Simulation summary

We ran SCAN on cubic Sc [Fm-3m] and found that its density of electronic states g(E) within roughly 0.2 eV on either side of the Fermi level is 1.923 states/eV per atom and its average Fermi velocity is 2.762 10⁵ m/s.
We ran LAK on orthorhombic Pb2LaTaO6 [Pmm2] (remark: doubtful: it includes the strain energy of another functional's geometry) and found that its E_form is -2.62 eV/atom.
We ran DFT (PBEsol) on rhombohedral ordered GaTe0.5S0.5 [R-3m] (on the lattice of Hg2TeS) and found that its density of electronic states g(E) within roughly 0.2 eV on either side of the Fermi level is 0.505 states/eV per atom and its average Fermi velocity is 7.319 10⁵ m/s.
When HfZr2GeO8 [P2/m] is calculated with DFT (PBE), the E_form is -2.95 eV/atom.
We ran DFT (PBEsol) on rhombohedral CSi4 [R3m] and found that its density of electronic states g(E) within roughly 0.2 eV on either side of the Fermi level is 0.166 states/eV per atom.
When tetragonal ordered In0.5Ga0.5N [P-4m2] is calculated with GW (G₀W₀@PBE), the calculated band gap is 0.90 eV. Experimentally, In0.5Ga0.5N (alloy, wurtzite, P63mc) has a band gap of 1.75 eV (film, 295 K, optical absorption).
When tetragonal LaOBiS2 [P4/nmm] is calculated with DFT (PBE) (remark: doubtful: it includes the strain energy of another functional's geometry), the E_form is -1.69 eV/atom.
We ran GW (G₀W₀@PBE) on GaN (at 1.5 GPa) and found that its calculated band gap is 2.52 eV. Experimentally, GaN (wurtzite, P63mc) at ambient pressure has a band gap of 3.4 eV (at Γ).
We ran GFN1-xTB (tight binding) on PbSi3C2Ge2 [Cm] (+1% biaxial strain in the (001) plane, other dimensions held) and found that its density of electronic states g(E) within roughly 0.2 eV on either side of the Fermi level is 0.192 states/eV per atom.
When tetragonal ordered MgSe0.25Te0.75 [P-4m2] is calculated with DFT (PBEsol), the electron band mass is 0.19 m_0.
When monoclinic YSc2AlN4 [C2/m] is calculated with DFT (PBEsol) (remark: doubtful: the gap is so narrow that the bands may be inverted), the electron band mass is 0.26 m_0.
We ran MEAM (force field) on rhombohedral FeCo3Ni [R3m] and found that its lowest zone-center optical phonon frequency (negative if imaginary) is 84.25 cm-1.
We ran DFT (PBEsol) on monoclinic PdPt2Co3O6 [C2/m] (at 8 GPa) and found that its density of electronic states g(E) within roughly 0.4 eV on either side of the Fermi level is 0.267 states/eV per atom.
When rhombohedral B6P [R-3m] (+1% biaxial strain in the (10-10) plane) is calculated with DFT (PBEsol), the lowest zone-center optical phonon frequency (negative if imaginary) is 323.3 cm-1, the ⟨ε∞⟩ is 7.623 and the orientationally averaged refractive index in the long-wavelength limit is 2.761. Experimentally, unstrained B6P (R-3m) has a refractive index of 2.8 (at 589 nm, in the basal plane, 300 K).
When orthorhombic Ag2PdO2 [Immm] (at 8 GPa) is calculated with r2SCAN meta-GGA, the cell volume per atom is 12.8 Å3/atom. In experiments on Ag2PdO2 (Immm) at ambient pressure, the volume is 13.56 Å³/atom (diffraction).
When tetragonal ordered Si0.5Ge0.5 [I-4m2] is calculated with GFN1-xTB (tight binding), the Hill shear modulus is 40.13 GPa, the Hill-averaged Young's modulus is 102.9 GPa, the C11 is 138.3 GPa, the C12 is 40.12 GPa and the C13 is 58.93 GPa.
When hexagonal Ir3Ga [P6_3/mmc] is calculated with DFT (PBE), the E_form is -0.03 eV/atom.
When rhombohedral Sc2InGaO6 [R3] is calculated with SevenNet-l3i5 (machine-learned potential), the Hill shear modulus is 68.08 GPa, the Hill-averaged Young's modulus is 180.4 GPa, the C11 is 284.6 GPa, the C12 is 147.8 GPa, the C13 is 115.1 GPa and the C33 is 236.9 GPa.
When tetragonal YGa3Te4 [I422] is calculated with PET-OMat-S (machine-learned potential), the cell volume per atom is 26.9 Å3/atom.
When Ba2SbI [P3m1] is calculated with PET-OMat-S (machine-learned potential), the cell volume per atom is 53.4 Å3/atom.
When wurtzite CdTe [P63mc] is calculated with DFT (PBEsol), the ρ is 5.808 g/cm³, the average nearest-neighbor distance ⟨dNN⟩ is 2.813 Å, the lattice parameter a is 4.589 Å, the cell length c is 7.526 Å and the average of the 4 shortest interatomic distances from the Te site is 2.814 Å. As measured, it has a density of 5.9 g/cm³ (wurtzite, 300 K) and a = 4.57, c = 7.47 Å (hexagonal).
When anatase TiO2 [I41/amd] (+3% shear strain between [100] and [001]) is calculated with GFN1-xTB (tight binding), the ΔE vs. the undeformed cell is 1.161 meV per atom and the shear stress σs is 1.303 GPa.
We ran PBE+D3(BJ) on orthorhombic VOF3 [Pnc2] and found that its cell volume per atom is 13.8 Å3/atom. Experiment gives VOF3 (P21/c) a volume of 13.02 Å³/atom (183 K, diffraction).
When a free-standing 2D crystal of InSe (-1.5% biaxial strain in its plane) is calculated with HSE06@PBE, the calculated Eg^dir is 2.782 eV.
We ran DFT (PBE) on monoclinic Nb6Cr4Fe7C5 [C2/m] and found that its lattice parameter a is 11.27 Å, its b lattice parameter is 7.887 Å, its cell length c is 6.679 Å and its ∠(a, c) of the conventional cell is 121.2 degrees.
When hexagonal FeI3O9 [P6_3] is calculated with DFT (PBE) (remark: not the ground state), the calculated band gap is 0.82 eV. Experiment gives FeI3O9 (P63) a band gap of 2.1 eV (powder, optical absorption).
When tetragonal BiSc2InN4 [P4/mmm] is calculated with DFT (PBEsol), the ρ is 7.516 g/cm³, the average nearest-neighbor distance ⟨dNN⟩ is 2.342 Å, the lattice parameter a is 4.684 Å, the cell length c is 4.731 Å and the average of the 6 shortest interatomic distances from the Bi site is 2.350 Å.
We ran revPBE on cubic CuTa [Pm-3m] and found that its cell volume per atom is 15.5 Å3/atom.
We ran PW91 on monoclinic Li2CuO2 [C2/c] and found that its density of electronic states g(E) within roughly 0.2 eV on either side of the Fermi level is 0.583 states/eV per atom.
When tetragonal K2PdCl4 [P4/mmm] is calculated with HSE06@PBE, the calculated band gap is 2.99 eV. In experiments on it, the optical gap is 1.83 eV (single crystal, 8 K, optical absorption).
We ran DFT (PBE) on hexagonal LiRuN [P6_3mc] (+0.8% biaxial strain in the (0001) plane) (remark: without LO-TO splitting) and found that its ω_max(Γ) is 624 cm-1.
We ran SCAN on cubic ordered Ge0.5Sn2.5N4 [F-43m] (+1.5% uniaxial strain along [001]) and found that its cell volume per atom is 12.7 Å3/atom.